formula & symmetry & case & experimental value & theory & volume [Å³ per atom] \\
\hline
layered lithium cobalt dioxide & R-3m, no. 166 & - & volume 8.04 Å³/atom (298 K, diffraction) & RPBE & 8 \\
MgZn4O5 & P63mc & - & - & MACE-MPA-0 (machine-learned potential) & 12 \\
monoclinic ordered In$_{0.75}$Ga$_{0.25}$N & Pm & - & - & PET-MAD-S 1.6 (machine-learned potential) & 14 \\
Sn5Si7 & P3m1 & +1.6% biaxial strain in the (10-10) plane & - & LDA & 25 \\
tetragonal CuMo$_{9}$NiPt & P4mm & - & - & PBEsol & 14 \\
orthorhombic FeW & Cmmm & - & - & PBEsol & 13 \\
HgBeS2 & P4/mmm & - & - & PET-OMAD-S (machine-learned potential) & 17 \\
trigonal GeO$_{4}$Ti & P$\bar{3}$m1 & +0.75% uniaxial strain parallel to [11$\bar{2}$0] & - & PBEsol & 23 \\
CaZrNP & R3m & - & - & PBE & 17 \\
ZrCo3B3C & P63/m & - & - & PBE & 9 \\
orthorhombic Al$_{2}$CuRu & Cmmm & biaxial ε$_{∥}$ = -1%, (100) plane & - & PBEsol & 13 \\
Ti2W2IrCu3 & I4mm & - & - & MACE-MPA-0 (machine-learned potential) & 14 \\
rhombohedral HNi$_{2}$ & R$\bar{3}$m & +0.5% uniaxial strain parallel to [0001] & - & PET-OMat-S (machine-learned potential) & 8 \\
CeNiSn & P63/mmc & - & CeNiSn (Pnma): volume 21.77 Å³/atom (diffraction) & PET-OMat-S (machine-learned potential) & 22 \\
monoclinic ordered Ga$_{0.75}$Al$_{0.25}$N & Pm & biaxial ε$_{∥}$ = -1.5%, (001) plane & - & GFN1-xTB (tight binding) & 13 \\
cubic NiSi$_{2}$ & Fm$\bar{3}$m & - & volume 13.17 Å³/atom (diffraction) & PBE & 13 \\
CoNi2Si6 & Immm & -0.75% biaxial strain in the (001) plane & - & SevenNet-0 (machine-learned potential) & 13 \\
trigonal CNbV & P3m1 & biaxial ε$_{∥}$ = +1.5%, (11$\bar{2}$0) plane & - & PBEsol & 13 \\
trigonal In$_{6}$N$_{8}$SiZn & P3m1 & - & - & SevenNet-0 (machine-learned potential) & 15 \\
tetragonal ordered NaAuTe$_{0.5}$Se$_{0.5}$ & P4mm & under 0.5 GPa & - & r²SCAN & 23 \\
GaN & - & - & volume 11.52 Å³/atom (diffraction) & PBEsol & 12 \\
cubic BaO$_{3}$Ti & Pm$\bar{3}$m & -1% uniaxial strain parallel to [001] & unstrained BaO3Ti (Pm-3m): volume 12.86 Å³/atom (diffraction) & LDA & 12 \\
6H-SiC & P63mc & - & volume 10.36 Å³/atom (6-layer polytype, diffraction) & GFN1-xTB (tight binding) & 11 \\
hexagonal LiMg$_{7}$ & P$\bar{6}$m2 & - & - & MACE-MPA-0 (machine-learned potential) & 22 \\
Ti5Si3 & P63/mcm & - & volume 15.57 Å³/atom (diffraction) & LDA & 15 \\
monoclinic As$_{2}$B$_{4}$GaN$_{3}$ & Cm & - & - & rev-vdW-DF2 & 13 \\
orthorhombic Ge$_{3}$InRh$_{2}$ & Fmm2 & - & - & PBE & 17 \\
rhombohedral AlO$_{6}$ScY$_{2}$ & R3 & - & - & PBE & 12 \\
cubic InRu & Pm$\bar{3}$m & - & - & PBE & 17 \\
rhombohedral C$_{4}$PbSi$_{3}$ & R3m & - & - & PBEsol & 12 \\
trigonal ordered In$_{0.5}$Al$_{0.5}$P$_{0.5}$As$_{0.5}$ & P3m1 & - & - & r²SCAN & 24 \\
2H-GaP & - & biaxial ε$_{∥}$ = +3%, (0001) plane & unstrained GaP (F-43m): volume 20.24 Å³/atom (diffraction) & GFN1-xTB (tight binding) & 24 \\